Crystal	Symmetry	Case	expt.	Functional	Remark	Volume [Å³/atom]
C₅BCl₂MnO₅	Fdd2	at 3 GPa	C5BCl2MnO5 (Fdd2) at ambient pressure: volume = 17.30 Å³/atom (173 K, diffraction)	optB88-vdW	-	13.8
Cu3Ni	P4/mmm	-	-	r²SCAN	-	11.2
In2B2Al3P7	R3m	-	-	PBEsol	-	19.2
Sr4Zr3O10	I4/mmm	+1% uniaxial strain along [100]	-	rigid-ion Morse (force field)	-	15.1
Pt5Se6Te4	P-3m1	-	-	rVV10	-	23.5
CoSn2	I4/mcm	+0.8% biaxial strain in the (100) plane	unstrained CoSn2 (I4/mcm): volume = 18.42 Å³/atom (diffraction)	r²SCAN	-	18.3
NiVO4	P2/c	-2.25% uniaxial strain along [010]	-	SevenNet-0 (machine-learned potential)	-	10.3
A15 niobium-tin	Pm3̄n	+3% biaxial strain in the (001) plane	unstrained Nb3Sn (Pm-3n): volume = 18.33 Å³/atom (diffraction)	MACE-MPA-0 (machine-learned potential)	-	19.8
K₄Cd₄As₂BiSb	I4mm	-1.2% biaxial strain in the (110) plane	-	r²SCAN	-	29.7
Ba₂MgAgAl₄	C2/m	-1.6% uniaxial strain along [010]	-	HSE06	-	28.4
NbNi₂	Fd3̄m	+1.6% biaxial strain in the (001) plane	-	r²SCAN	-	12.9
TiZrO₄	C2/m	-3% uniaxial strain along [001]	-	PET-OMat-S (machine-learned potential)	-	13.5
Mn₃Fe₃Co₂Ni₂	P4mm	-2.25% biaxial strain in the (001) plane	-	PBEsol	doubtful	10.1
BeZnSn₂As₄	I4̄2m	-	-	PBEsol	-	23.5
Ru₃Co	Imm2	-	-	HSE06	-	13.0
ZrTa₃Si₃Ge	Pm	-	-	SG4	-	15.8